First-principles data

Calculations on orthorhombic Mn4 Ni7 Pt5 (Cmm2) with DFT (PBEsol) yield a mean atomic volume of 12.4 Å^3/atom.
Calculations on rhombohedral Bi3 Fe3 S8 (R-3m) with DFT (PBE) yield a mean atomic volume of 23.1 Å^3/atom.
Calculations on HfO2 (Pca21) with DFT (PBEsol) yield a mean atomic volume of 11.0 Å^3/atom. Experiment gives HfO2 (P21/c) a volume of 11.53 Å³/atom (diffraction).
With DFT (r2SCAN), we obtain for Li2O (Fm-3m) a mean atomic volume of 8.0 Å^3/atom. Measurements on it find a volume of 8.23 Å³/atom (diffraction).